Simulation summary

compound  space group  system  experiment  theory  result
rock-salt TiN  Fm-3m  +2.4% uniaxial strain along [111]  unstrained TiN (Fm-3m): volume 9.51 Å³/atom (diffraction)  GFN1-xTB (tight binding)  volume per atom 9.3 Å3/atom
CsCl-type SiRu  -  -  -  PBEsol+SOC  DOS near EF (about ±0.2 eV) 0.130 states/eV per atom